chalcopyrite TlCuS2 (I-42d): calculated and measured properties

Density: calculated: PBE 5.98 g/cm³; r²SCAN+rVV10 6.28 g/cm³; r²SCANh 6.24 g/cm³; r2SCAN 6.19 g/cm³; HSE06 6.17 g/cm³ | expt.: 6.32 g/cm³ (chalcopyrite); 6.13 g/cm³ (chalcopyrite, 298 K)
Formation energy: calculated: HSE06 -0.308 eV/atom; r²SCAN+rVV10 -0.315 eV/atom; PET-OMAD-S (machine-learned potential) -0.257 eV/atom; PBEsol -0.253 eV/atom; PBE -0.231 eV/atom; r2SCAN -0.321 eV/atom; r²SCANh -0.343 eV/atom | expt.: -93.59 kJ/mol, or -0.2425 eV/atom (formation enthalpy, 298 K, EMF with Cu4RbCl3I2 solid electrolyte); -98.61 kJ/mol, or -0.2555 eV/atom (formation enthalpy, 298 K, EMF with liquid electrolyte)
Volume: calculated: r2SCAN 22.28 Å³/atom; PBE 23.05 Å³/atom; r²SCANh 22.1 Å³/atom; r²SCAN+rVV10 21.94 Å³/atom; PET-OMAD-S (machine-learned potential) 21.76 Å³/atom; HSE06 22.35 Å³/atom; PBEsol 21.77 Å³/atom | expt.: 21.87 Å³/atom (diffraction)
Lattice constant c: calculated: r2SCAN 11.26 Å | expt.: 11.17 Å (chalcopyrite, 298 K); 11.16 Å (chalcopyrite, 298 K)
Lattice constant a: calculated: r2SCAN 5.623 Å | expt.: 5.58 Å (chalcopyrite, 298 K); 5.591 Å (diffraction)